TiSe2 (titanium diselenide), nanosheet, -1% in-plane biaxial strain by PBEsol => density of states within about 0.2 eV of the Fermi level 0.330 states/eV per atom, energy relative to the unstrained cell 1.616 meV/atom, mean in-plane stress, positive in tension -0.834 N/m
α-cristobalite silica by PBEsol => lattice constant a 5.046 Å, lattice constant c 7.036 Å, density 2.227 g/cm³, mean distance to the nearest neighbour 1.620 Å, shortest distance from Si to its first shell of neighbours 1.620 Å, longest distance from Si to its first shell of neighbours 1.620 Å [observed: a = 4.978, c = 6.948 Å (single crystal, single-crystal X-ray diffraction), density = 2.3 g/cm³ (low cristobalite, 296 K)]
B20 CoSi (P213), +3.6% biaxial strain in the (001) plane by MACE-MPA-0 (machine-learned potential) => energy relative to the unstrained cell 34.50 meV/atom, mean in-plane stress, positive in tension 13.15 GPa
WMo2S6 (P3m1), +2% uniaxial strain along [11-20] by PBE+D3(BJ) => mean transverse strain -0.442 %